| compound | space group | system | theory | remark | result | experiment |
|---|---|---|---|---|---|---|
| zinc zirconate(11-20) surface | R3c, No. 161 | 10.6 Å slab | PBEsol | - | theoretical smallest direct gap 3.078 eV | - |
| dhcp Al | P63/mmc | (0001) surface, 7.1 Å film | r2SCAN | doubtful | work function 3.8 eV | Al (Fm-3m): work function = 4.1 eV (typical value) |
| A-type Y2O3 | P-3m1 | (11-20) surface, 3.7 Å film | HSE06@PBE | - | theoretical band gap 4.2 eV | bulk Y2O3 (cubic, Ia-3): band gap = 5.6 eV |
| rocksalt neodymium monoxide(001) surface | - | 5.0 Å slab | PBE | - | density of states within about 0.2 eV of the Fermi level 1.566 states/eV per atom; spin polarisation near the Fermi level 84.31 %; largest spin moment on one atom 3.319 μB | - |
| Fe<sub>3</sub>Sn | - | (0001)-oriented slab, t ≈ 8 Å, outermost Sn atoms replaced with Ga | PBE | - | density of states within about 0.2 eV of the Fermi level 0.849 states/eV per atom; spin polarisation near the Fermi level -40.44 %; largest spin moment on one atom 2.682 μB | - |
| wurtzite Si<sub>0.5</sub>Ge<sub>0.5</sub> | - | - | HSE06 | doubtful: it includes the strain energy of another functional's geometry | energy of mixing from Si and Ge in the P63/mmc structure 21.77 meV/atom | - |
| 2H-VS2 | P63/mmc | sheet, 1 layer | PBE+D3(BJ) | - | largest spin moment on one atom 0.857 μB | - |
| MoW<sub>5</sub>(010) surface | Cmmm, No. 65 | 20.2 Å slab | PBE | - | surface energy 3.2 J/m² | - |
| gamma-indium monoselenide | - | ultrathin sheet, 3 ML | PET-OMAD-S+D3(BJ) (machine-learned potential) | - | cleavage energy 0.5 J/m² | - |
| AlGaO<sub>3</sub> | P-1, No. 2 | Pb<sub>Al</sub> center, sublattice concentration 1/6 | r2SCAN | doubtful: it includes the strain energy of another functional's geometry | substitution energy 7.7 eV | - |
| Pb<sub>2</sub>SnSe<sub>3</sub>(11-20) surface | P-3m1, No. 164 | 8.5 Å slab | HSE06 | - | theoretical smallest direct gap 1.388 eV | Pb2SnSe3 (alloy, Fm-3m): band gap = 0.1 eV (film, doped, 2 K, infrared Landau-level magneto-spectroscopy) |
| GeSi<sub>5</sub>(010) surface | Imm2, No. 44 | d<sub>slab</sub> = 11.6 Å, hydrogen termination | PBEsol | - | electron affinity 3.7 eV | - |